Calculated properties

matlockite PbFCl
functional: r2SCAN meta-GGA
remark: doubtful
harmonic mean of the directional hole effective masses: 1.491 mₑ

TiSnSi2O8 (space group Immm)
functional: GGA-PBE
transverse elastic wave velocity in the polycrystal: 5.089 km s⁻¹
Debye temperature from elastic constants: 785.8 K

CuPt-ordered Ga2SbAs (space group R3m)
functional: optB88-vdW
remark: doubtful
mean density of states in a window of roughly ±0.2 eV centred on EF: 0.037 states/eV per atom

Ge2STe (space group R3m)
functional: HSE06@PBE
computed minimum direct energy gap: 0.510 eV

AlB7N8 (space group Imm2)
functional: LAK
remark: doubtful
electron effective mass m*: 0.78 mₑ

cubic perovskite SrCoO3 (space group Pm-3m), -3% biaxial strain in the (001) plane, other dimensions held
functional: rSCAN
magnetization M: 0.5 Bohr magnetons per atom
measured: unstrained SrCoO3 (cubic perovskite, Pm-3m): saturation moment per atom = 0.5 μB

GeSi2O6 (space group C222), +2% biaxial strain in the (100) plane
functional: HSE06@PBE
computed minimum direct energy gap: 6.166 eV

FeMg2TaO6 (space group Fm-3m)
functional: GGA-PBE
mean density of states in a window of roughly ±0.2 eV centred on EF: 0.340 states/eV per atom
spin polarization ratio near the Fermi energy: -97.43 %
maximum site-projected spin moment: 0.901 Bohr magnetons

BaPbHf2O6 (space group Pmm2)
functional: GGA-PBEsol
electron effective mass m*: 0.78 mₑ

Li2PdP2O7 (space group Imma)
functional: PBE+U
average volume per atom: 13 Å³ per atom
measured: volume = 11.42 Å³/atom (diffraction)

Co2NI (space group P3m1)
functional: GGA-PBE
remark: doubtful
crystallographic density Dx: 6.835 g cm⁻³
mean nearest-neighbour distance: 2.027 Å
cell length a: 3.330 Å
c: 6.548 Å
⟨dNN⟩ (I site, 4-fold coordination): 2.725 Å

Cu3Au-type PtNi3
functional: DFT-LDA
average volume per atom: 11 Å³ per atom

NaGeNO (space group Pca21), +3% shear strain between [001] and [010]
functional: GGA-PBE
strain-induced change in total energy: 1.541 meV atom⁻¹
τ_shear: 1.198 GPa

InGaAsSb (space group R3m)
functional: GGA-PBE
ΔEf: -0.2 eV per atom

Ta2Nb4C3 (space group C2/m), ordered, space group C2/m, 39% unlike pairs
functional: MACE-MPA-0 (machine-learned potential)
average volume per atom: 14 Å³ per atom

NbWO4 (space group Cmmm), (100) in-plane biaxial strain of -2.4%, no out-of-plane cell relaxation
functional: GGA-PBE
mean density of states in a window of roughly ±0.2 eV centred on EF: 0.473 states/eV per atom
strain-induced change in total energy: 28.56 meV atom⁻¹
mean in-plane stress σ∥ (positive = tensile): -17.76 GPa

Al8Se5S3 (space group Cm)
functional: r2SCAN+D3(BJ)
ΔEf: -0.9 eV per atom

SnGeO4 (space group Cmmm)
functional: HSE06 hybrid DFT
computed Eg: 2.4 eV

PbMgSSe (space group P4/mmm)
functional: DFT-LDA
remark: doubtful
lowest optical-branch frequency at the BZ center (negative for an imaginary mode): 60.81 cm-1

CoNiSb6 (space group C2/m), -2% (001) biaxial strain
functional: GGA-PBEsol
average volume per atom: 23 Å³ per atom

HfPtSi (space group F-43m), at p = 16 GPa
functional: SevenNet-0 (machine-learned potential)
average volume per atom: 17 Å³ per atom
measured: HfPtSi (Pnma) at ambient pressure: volume = 15.91 Å³/atom (diffraction)

Rb2OsCl3Br3 (space group Fmm2), using the K2OsCl3Br3 cell parameters
functional: GGA-PBE
magnetization M: 0.2 Bohr magnetons per atom

GaAl3O6 (space group R3)
functional: DFT-LDA
computed minimum direct energy gap: 5.178 eV
measured: GaAl3O6 (alloy, R-3c): band gap = 7.88 eV (film, XPS energy-loss onset)

Sr2ZrRuO6 (space group P4/mbm), +1% [110] uniaxial strain
functional: DFT-LDA
average volume per atom: 12 Å³ per atom

TiSi (space group Pm-3m)
functional: PET-MAD-S 1.6 (machine-learned potential)
ΔEf: -0.3 eV per atom
measured: TiSi (Pnma): formation enthalpy = -164.6 kJ/mol (298 K)

Li2SrNb2O7 (space group I4/mmm), +2% biaxial strain in the (001) plane
functional: GGA-PBE
harmonic mean of the directional hole effective masses: 1.798 mₑ
strain-induced change in total energy: 9.034 meV atom⁻¹
mean in-plane stress σ∥ (positive = tensile): 5.863 GPa

HfTiO4 (space group I-4m2), at p = 10 GPa
functional: vdW-DF-cx
lowest optical-branch frequency at the BZ center (negative for an imaginary mode): 21.86 cm-1

SnMgO2, sheet, -2% biaxial strain in its plane
functional: GGA-PBE
ionization potential: 5.1 eV

MnGa2O4 (space group Fd-3m), +1.5% uniaxial strain along [110]
functional: GGA-PBEsol
remark: doubtful
harmonic mean of the directional hole effective masses: 2.058 mₑ

CsPtFeF5 (space group Imma)
functional: r2SCAN meta-GGA
magnetization M: 0.0 Bohr magnetons per atom

HfWO5 (space group Pm), +2% (001) biaxial strain
functional: GGA-PBEsol
largest O–ligand distance in the first coordination shell: 2.165 Å
ε⊥ (normal to the (001) plane): -0.735 %

PbZnSSe (space group P4/mmm)
functional: PET-OMat-S (machine-learned potential)
C44: 19.21 GPa
Poisson's ratio (Voigt–Reuss–Hill average): 0.287
longitudinal wave velocity of the polycrystalline aggregate: 3.708 km s⁻¹
transverse elastic wave velocity in the polycrystal: 2.027 km s⁻¹
Debye temperature from elastic constants: 233.9 K